ScAlSe3 (space group P3m1, trigonal), two-dimensional crystal, 1L | r2SCAN+D3(BJ) | mean distance to the nearest neighbour 2.446 Å | height between the outermost atoms 6.363 Å | lattice constant a 3.857 Å
InSe (space group Pnnm), (010) surface, 5.5 Å film | DFT-PBE (remark: doubtful: it includes the strain energy of another functional's geometry) | surface energy 0.26 J/m²
ordered Ge1.5Si1.5N4 (space group C2, monoclinic) | DFT (r2SCAN) (remark: doubtful) | hole mass (harmonic mean over directions) 1.383 m_e
IrCoGe2 (space group P21, monoclinic) | MACE-MPA-0 (machine-learned potential) | volume 13.9 Å³ per atom
merenskyite (PdTe2) | DFT (r2SCAN) | density of states within about 0.2 eV of the Fermi level 0.474 states/eV per atom
ordered Hf1.5Zr1.5N4 (space group R-3m, rhombohedral) | PET-OMat-S (machine-learned potential) | energy of formation -1.67 eV per atom
t-HfO2(100) surface, 14.4 Å thin film | DFT-PBE | electron affinity 1.97 eV [observed: HfO2 (phase not stated): electron affinity 2.5 eV]
wurtzite AlN(11-20) surface (space group P63mc, hexagonal), 11.0 Å thin film | hybrid DFT (HSE06) | ionization potential 6.64 eV [observed: AlN (P63mc): ionisation energy 9.5 eV (air-exposed epitaxial film, unchanged after sputter and anneal, synchrotron ARUPS)]
PdNiSi2(010) surface (space group Pmc21, orthorhombic), 11.7 Å thin film | DFT-PBEsol | mean distance to the nearest neighbour 2.325 Å | distance between the film's outermost nuclei 10.50 Å | shortest distance between two atoms 2.283 Å
PdAs2 (space group Pa-3, cubic) | DFT-PBE | density of states within about 0.4 eV of the Fermi level 0.276 states/eV per atom
Sr2TiNbO6 (space group P4/mmm, tetragonal), point defect Co_Ti, substituted fraction x = 1/4 | HSEsol | net spin moment of the cell 1.445 μB | largest spin moment on one atom 2.566 μB
MgCdO2 (space group P-4m2) | DFT-PBEsol | highest zone-centre vibration of the computed cell 507.7 cm⁻¹ | energy of mixing from CdO and MgO in the F-43m structure -1.127 meV/atom
FeCoNi (space group Imm2, orthorhombic) | MACE-MPA-0 (machine-learned potential) | bulk modulus 172 GPa [observed: FeCoNi (alloy, Fm-3m): bulk modulus 177 GPa (from single-crystal sound velocities)]
Fe3Si (space group Fm-3m), (110) surface, 5.9 Å film | WC | net moment 1.56 μB per atom
GeSi2N4 (space group P21/m, monoclinic) | hybrid DFT (HSE06) | calculated widest gap near the Fermi level 5.275 eV | calculated gap between filled and empty levels 5.275 eV
TaInS2(11-20) surface (space group P-6m2, hexagonal), 10.0 Å thin film | DFT-PBE (remark: doubtful) | density of states within about 0.2 eV of the Fermi level 0.424 states/eV per atom